Calculated properties

With GGA-PBE, we obtain for zircon-type lutetium(III) phosphate [I41/amd, No. 141] an atomic volume of 11.8 Å^3/atom. Experimentally, it has a volume of 11.44 Å³/atom (298 K, diffraction).
Calculations on GaBSb2 [P-4m2, No. 115] with PET-OMAD-S (machine-learned potential) yield a bulk modulus K of 69 GPa.